Hf2ZrNi4Si4 (Immm, No. 71) / DFT-r2SCAN / V/N 14 Å^3/atom
TaAsTe (Immm, No. 71) / r2SCAN+rVV10 / V/N 21 Å^3/atom
SrV2O5 (Pmmn, No. 59) / DFT-r2SCAN / V/N 13 Å^3/atom
ScIr3B2 (P6/mmm) / DFT-r2SCAN / V/N 13 Å^3/atom
MgAl2Te4 (I-4, No. 82) / DFT-r2SCAN / V/N 33 Å^3/atom
monoclinic Gd2MoO6 / r2SCAN+U / V/N 13 Å^3/atom
ZnRuO4 (P2/c, No. 13) / DFT-r2SCAN / V/N 11 Å^3/atom
CsLuCdTe3 (Cmcm, No. 63) / DFT-r2SCAN / V/N 38 Å^3/atom; vs expt.: volume 36.40 Å³/atom (293 K, diffraction)
YSc(BO3)2 (R-3, No. 148) / DFT-r2SCAN / V/N 11 Å^3/atom
CdVO3 (Pnma, No. 62) / r2SCAN+U / V/N 13 Å^3/atom; vs expt.: volume 13.39 Å³/atom (diffraction)
ZrCrAs2 (P-3m1, No. 164) / DFT-r2SCAN / V/N 19 Å^3/atom
NaCuS2 (Cccm, No. 66) / DFT-r2SCAN / V/N 18 Å^3/atom
Sn5W8O22 (P6_3/m, No. 176) / r2SCAN+U / V/N 14 Å^3/atom
CdAsP (I2_12_12_1, No. 24) / DFT-r2SCAN / V/N 24 Å^3/atom
PrNiHg (Cmcm, No. 63) / DFT-r2SCAN / V/N 22 Å^3/atom
ZrBe2 (P6/mmm, No. 191) / DFT-r2SCAN / V/N 14 Å^3/atom